Computed values

Q: What does PET-OMAD-S (machine-learned potential) give for tetragonal TlInTe2 (I4/mcm) (at 3 GPa)?
A: The lattice thermal conductivity at room temperature, averaged over x, y and z is 0.946 W m⁻¹ K⁻¹, the 300 K lattice thermal conductivity (LTC) transverse to the c axis is 0.752 W m⁻¹ K⁻¹, the phonon thermal conductivity along the c-axis at room temperature is 1.334 W m⁻¹ K⁻¹ and the average κL at room temperature (isotopically pure) is 0.949 W m⁻¹ K⁻¹.
As measured, TlInTe2 (I4/mcm) at ambient pressure has a thermal conductivity of 0.5 W/(m K) (295 K). As measured, TlInTe2 (TlSe type, I4/mcm) at ambient pressure has a thermal conductivity of 0.5 W/(m K).

Task: estimate the DFT (r2SCAN) result for In2GaP2Bi (Cm) (remark: doubtful: two programs disagree under PBEsol).
Answer: lattice thermal conductivity at room temperature, averaged over x, y and z 7.180 W m⁻¹ K⁻¹ and average κL at room temperature (isotopically pure) 7.205 W m⁻¹ K⁻¹

Q: What does DFT (r2SCAN) give for CdCaO2 (R-3m) (remark: doubtful)?
A: The lattice thermal conductivity at room temperature, averaged over x, y and z is 9.056 W m⁻¹ K⁻¹, the phonon thermal conductivity along the c-axis at room temperature is 7.169 W m⁻¹ K⁻¹ and the average κL at room temperature (isotopically pure) is 9.234 W m⁻¹ K⁻¹.

Q: What does PET-MAD-S 1.6 (machine-learned potential) give for hexagonal cadmium telluride?
A: The lattice thermal conductivity at room temperature, averaged over x, y and z is 4.798 W m⁻¹ K⁻¹, the 300 K lattice thermal conductivity (LTC) transverse to the c axis is 4.535 W m⁻¹ K⁻¹, the phonon thermal conductivity along the c-axis at room temperature is 5.324 W m⁻¹ K⁻¹ and the average κL at room temperature (isotopically pure) is 4.869 W m⁻¹ K⁻¹.
When CdTe (F-43m) is measured, the thermal conductivity is 0.06 W/(cm K) (298 K, approximate value), the thermal conductivity is 5.9 W/(m K) (300 K) and the thermal conductivity is 7.5 W/(m K) (300 K).

Task: estimate the DFT (r2SCAN) result for Zn4TeS3 (P63mc).
Answer: lattice thermal conductivity at room temperature, averaged over x, y and z 15.16 W m⁻¹ K⁻¹, 300 K lattice thermal conductivity (LTC) transverse to the c axis 14.30 W m⁻¹ K⁻¹, phonon thermal conductivity along the c-axis at room temperature 16.87 W m⁻¹ K⁻¹ and average κL at room temperature (isotopically pure) 16.21 W m⁻¹ K⁻¹

Q: What does PET-OMAD-S (machine-learned potential) give for AlB2N3 (Imm2) (at 8 GPa)?
A: The lattice thermal conductivity at room temperature, averaged over x, y and z is 156.6 W m⁻¹ K⁻¹ and the average κL at room temperature (isotopically pure) is 165.3 W m⁻¹ K⁻¹.

Task: estimate the DFT (PBEsol) result for cadmium cyanamide (CdCN2) (R-3m) (+1.5% uniaxial strain along [1-100]) (remark: doubtful).
Answer: lattice thermal conductivity at room temperature, averaged over x, y and z 5.793 W m⁻¹ K⁻¹, phonon thermal conductivity along the c-axis at room temperature 6.930 W m⁻¹ K⁻¹ and average κL at room temperature (isotopically pure) 5.834 W m⁻¹ K⁻¹

Q: What does DFT (PBEsol) give for Mg2ZnO3 (Cmc21)?
A: The lattice thermal conductivity at room temperature, averaged over x, y and z is 26.67 W m⁻¹ K⁻¹ and the average κL at room temperature (isotopically pure) is 28.28 W m⁻¹ K⁻¹.

Task: estimate the DFT (r2SCAN) result for ZnMg5O6 (P-3m1) (at 5 GPa).
Answer: lattice thermal conductivity at room temperature, averaged over x, y and z 20.64 W m⁻¹ K⁻¹, 300 K lattice thermal conductivity (LTC) transverse to the c axis 25.00 W m⁻¹ K⁻¹, phonon thermal conductivity along the c-axis at room temperature 11.90 W m⁻¹ K⁻¹ and average κL at room temperature (isotopically pure) 22.24 W m⁻¹ K⁻¹

Task: estimate the PET-MAD-S 1.6 (machine-learned potential) result for Cd3MgS4 (P-4m2).
Answer: lattice thermal conductivity at room temperature, averaged over x, y and z 8.495 W m⁻¹ K⁻¹, 300 K lattice thermal conductivity (LTC) transverse to the c axis 8.985 W m⁻¹ K⁻¹, phonon thermal conductivity along the c-axis at room temperature 7.515 W m⁻¹ K⁻¹ and average κL at room temperature (isotopically pure) 8.738 W m⁻¹ K⁻¹

Q: What does PET-OMAD-S (machine-learned potential) give for bromellite (beryllium oxide) (+3.6% shear strain between [0001] and [1-100])?
A: The lattice thermal conductivity at room temperature, averaged over x, y and z is 318.8 W m⁻¹ K⁻¹, the 300 K lattice thermal conductivity (LTC) transverse to the c axis is 320.0 W m⁻¹ K⁻¹, the phonon thermal conductivity along the c-axis at room temperature is 316.5 W m⁻¹ K⁻¹ and the average κL at room temperature (isotopically pure) is 324.9 W m⁻¹ K⁻¹.
Measurements on unstrained BeO (P63mc) find a thermal conductivity of 2.2 W/(cm K) (ceramic, 99.5% BeO) and a thermal conductivity of 210 W/(m K) (300 K). Measurements on unstrained BeO (bromellite, P63mc) find a thermal conductivity of 370 W/(m K) (in the basal plane).

Task: estimate the DFT (r2SCAN) result for yttrium scandate (YScO3) (P21/m) (remark: doubtful).
Answer: lattice thermal conductivity at room temperature, averaged over x, y and z 6.372 W m⁻¹ K⁻¹ and average κL at room temperature (isotopically pure) 6.373 W m⁻¹ K⁻¹
When YScO3 (cubic sesquioxide, Ia-3) is measured, the thermal conductivity is 4.1 W/(m K) (single crystal, undoped).

Task: estimate the DFT (PBEsol) result for mercury telluride (HgTe) (F-43m) (remark: doubtful).
Answer: lattice thermal conductivity at room temperature, averaged over x, y and z 2.412 W m⁻¹ K⁻¹ and average κL at room temperature (isotopically pure) 2.423 W m⁻¹ K⁻¹
Experimentally, it has a thermal conductivity of 2 W/(m K) (298 K, undoped).

Q: What does rVV10 give for Hf2SeS3 (P-3m1)?
A: The lattice thermal conductivity at room temperature, averaged over x, y and z is 6.957 W m⁻¹ K⁻¹, the 300 K lattice thermal conductivity (LTC) transverse to the c axis is 9.105 W m⁻¹ K⁻¹, the phonon thermal conductivity along the c-axis at room temperature is 2.662 W m⁻¹ K⁻¹ and the average κL at room temperature (isotopically pure) is 6.991 W m⁻¹ K⁻¹.

Task: estimate the DFT (r2SCAN) result for Li2KF3 (Immm).
Answer: lattice thermal conductivity at room temperature, averaged over x, y and z 3.847 W m⁻¹ K⁻¹ and average κL at room temperature (isotopically pure) 3.866 W m⁻¹ K⁻¹

Task: estimate the PET-OMat-S+D3(BJ) (machine-learned potential) result for zinc oxide (ZnO).
Answer: lattice thermal conductivity at room temperature, averaged over x, y and z 48.95 W m⁻¹ K⁻¹, 300 K lattice thermal conductivity (LTC) transverse to the c axis 45.42 W m⁻¹ K⁻¹, phonon thermal conductivity along the c-axis at room temperature 56.00 W m⁻¹ K⁻¹ and average κL at room temperature (isotopically pure) 54.66 W m⁻¹ K⁻¹
Measurements on ZnO (P63mc) find a thermal conductivity of 60 W/(m K) (300 K), a thermal conductivity of 42 W/(m K) (in the basal plane, 295 K, time-domain thermoreflectance) and a thermal conductivity of 55 W/(m K) (along c, 295 K, time-domain thermoreflectance).

Q: What does PET-OMAD-S+D3(BJ) (machine-learned potential) give for cubic boron arsenide (F-43m) (-1% uniaxial strain along [001])?
A: The lattice thermal conductivity at room temperature, averaged over x, y and z is 636.2 W m⁻¹ K⁻¹, the 300 K lattice thermal conductivity (LTC) transverse to the c axis is 648.7 W m⁻¹ K⁻¹, the phonon thermal conductivity along the c-axis at room temperature is 611.2 W m⁻¹ K⁻¹ and the average κL at room temperature (isotopically pure) is 679.5 W m⁻¹ K⁻¹.
Experimentally, unstrained BAs (F-43m) has a thermal conductivity of 1500 W/(m K) (295 K, nanosecond TDTR). Experimentally, unstrained BAs (zincblende, F-43m) has a thermal conductivity of 1300 W/(m K) (single crystal, 298 K, nearly defect-free).

Task: estimate the PET-MAD-S 1.6 (machine-learned potential) result for SnGe (Pmma) (remark: metallic, and in good metals electrons carry most of the heat; the lattice part leaves out scattering by electrons, so may be too high).
Answer: lattice thermal conductivity at room temperature, averaged over x, y and z 17.82 W m⁻¹ K⁻¹ and average κL at room temperature (isotopically pure) 18.95 W m⁻¹ K⁻¹

Task: estimate the PET-MAD-S 1.6 (machine-learned potential) result for InAl2PAs2 (I-4m2) (-3% uniaxial strain along [110]).
Answer: lattice thermal conductivity at room temperature, averaged over x, y and z 20.71 W m⁻¹ K⁻¹, 300 K lattice thermal conductivity (LTC) transverse to the c axis 24.19 W m⁻¹ K⁻¹ and average κL at room temperature (isotopically pure) 20.74 W m⁻¹ K⁻¹

Q: What does PET-MAD-S 1.6 (machine-learned potential) give for Li2SnF6 (P-31m)?
A: The lattice thermal conductivity at room temperature, averaged over x, y and z is 4.493 W m⁻¹ K⁻¹, the 300 K lattice thermal conductivity (LTC) transverse to the c axis is 3.979 W m⁻¹ K⁻¹, the phonon thermal conductivity along the c-axis at room temperature is 5.520 W m⁻¹ K⁻¹ and the average κL at room temperature (isotopically pure) is 4.517 W m⁻¹ K⁻¹.

Q: What does DFT (r2SCAN) give for BiCo2Zr2Sb (P-4m2) (1 + 1 superlattice)?
A: The lattice thermal conductivity at room temperature, averaged over x, y and z is 16.33 W m⁻¹ K⁻¹, the 300 K lattice thermal conductivity (LTC) transverse to the c axis is 16.52 W m⁻¹ K⁻¹, the phonon thermal conductivity along the c-axis at room temperature is 15.96 W m⁻¹ K⁻¹ and the average κL at room temperature (isotopically pure) is 16.78 W m⁻¹ K⁻¹.

Task: estimate the PET-MAD-S 1.6 (machine-learned potential) result for BaSe3 (P-421m).
Answer: lattice thermal conductivity at room temperature, averaged over x, y and z 0.897 W m⁻¹ K⁻¹, 300 K lattice thermal conductivity (LTC) transverse to the c axis 0.905 W m⁻¹ K⁻¹, phonon thermal conductivity along the c-axis at room temperature 0.880 W m⁻¹ K⁻¹ and average κL at room temperature (isotopically pure) 0.900 W m⁻¹ K⁻¹
Experimentally, BaSe3 (P-421m) has a thermal conductivity of 1.07 W/(m K) (polycrystal, 295 K, total thermal conductivity of a semiconductor).

Task: estimate the PET-OMAD-S (machine-learned potential) result for PtTiSi (F-43m) (at 2 GPa).
Answer: lattice thermal conductivity at room temperature, averaged over x, y and z 30.85 W m⁻¹ K⁻¹ and average κL at room temperature (isotopically pure) 32.45 W m⁻¹ K⁻¹

Task: estimate the PET-OMAD-S (machine-learned potential) result for Bi2Mg2Ca (P-3m1) (-0.75% biaxial strain in the (0001) plane).
Answer: lattice thermal conductivity at room temperature, averaged over x, y and z 3.684 W m⁻¹ K⁻¹, 300 K lattice thermal conductivity (LTC) transverse to the c axis 3.635 W m⁻¹ K⁻¹, phonon thermal conductivity along the c-axis at room temperature 3.781 W m⁻¹ K⁻¹ and average κL at room temperature (isotopically pure) 3.697 W m⁻¹ K⁻¹
Experimentally, unstrained Bi2Mg2Ca (P-3m1) has a thermal conductivity of 2.91 W/(m K) (polycrystal, 295 K, less the electrons' part, measured total less Wiedemann-Franz electronic part). Experimentally, unstrained Bi2Mg2Ca (P-3m1) has a thermal conductivity of 2.9 W/(m K) (polycrystal, 302 K, less the electrons' part).